Computed values

crystal	space group	case	experiment	functional	remark	result
InGaTe2	-	lead replacing gallium in a sheet, 1 in every 9 substituted	-	DFT-PBE	doubtful	total magnetization of the cell 0.500 μB; highest spin moment of any atom 0.048 μB
WSiC2	R3m	-	-	LAK	-	DOS within ~0.4 eV of EF 0.361 states/eV per atom
scheelite-type PbWO4	I41/a	(001) surface, 8.7 Å film	-	DFT-PBE	-	ionization potential 7.25 eV
Pt4S2SbSe5	Pm	intermediate pair configuration	-	PBE+D3(BJ)	-	DOS within ~0.4 eV of EF 0.290 states/eV per atom; E_int of the pair (< 0 for attraction) 0.018 eV
Na4Fe3ZnAs4	Pmm2	Pb substituting for As (next to 3 Fe and 1 Zn), 25% Pb	-	DFT-PBE	-	DOS within ~0.4 eV of EF 0.615 states/eV per atom; spin polarization near the Fermi level -27.40 %; total magnetization of the cell 7.914 μB; highest spin moment of any atom 2.629 μB
InGaAlN3(001)	P2_1	thickness t = 9.8 Å	-	DFT-PBEsol	-	EA 4.54 eV
strontianite (strontium carbonate)	-	-	a = 6.027, b = 5.107, c = 8.414 Å (diffraction, on the paper's own axes), density 3.785 g/cm³ (orthorhombic)	DFT-PBE	-	a 6.144 Å; lattice parameter b 5.156 Å; lattice parameter c 8.481 Å; density 3.650 g/cm^3; avg. NN distance rNN 1.556 Å; minimum interatomic distance 1.296 Å
PtSeTe	P3m1	aluminum replacing platinum, 1 in every 9 substituted	-	r2SCAN+D3(BJ)	-	a 3.877 Å; lattice parameter c 5.269 Å; mean distance between the dopant and its 6 nearest neighbours 2.620 Å; relative change in mean atomic volume 1.681 %
K5Cl3Br2(100)	Immm	thickness t = 6.7 Å	-	DFT-PBEsol	-	E_surf 0.27 J m-2
HfFePb	P-62m	-	-	DFT-PBEsol	-	magnetic moment 0.42 Bohr magnetons per atom
CdMnS2	R3m	(11-20) surface, 6.1 Å film	-	DFT-PBE	not the ground state	magnetic moment 1.25 Bohr magnetons per atom
In6Al12CN17	Cm	-	-	DFT-PBE	doubtful	computed electronic gap between occupied and empty levels 0.146 eV
Cu3Al4	C2/m	cadmium replacing aluminum (next to 5 Al and 7 Cu), 1 in every 20 substituted	-	DFT-r2SCAN	doubtful: it includes the strain energy of another functional's geometry	ΔE_sub 0.70 eV
W3MoS4Te3Se	Pm	-	-	r2SCAN+D3(BJ)	-	CBM effective mass 0.55 m_0
BiSbTe3	-	neutral Sb vacancy in a sheet, 20-atom cell	-	DFT-HSE06	doubtful: the cell, or its vacuum, may be too small for this result	computed maximum gap around the Fermi energy 1.160 eV; total magnetization of the cell 0.499 μB; highest spin moment of any atom 0.052 μB
CaIn2	P6_3/mmc	neutral calcium-on-indium antisite, In-rich environment, 36 atoms per supercell	-	DFT-PBEsol	-	defect formation energy 2.95 eV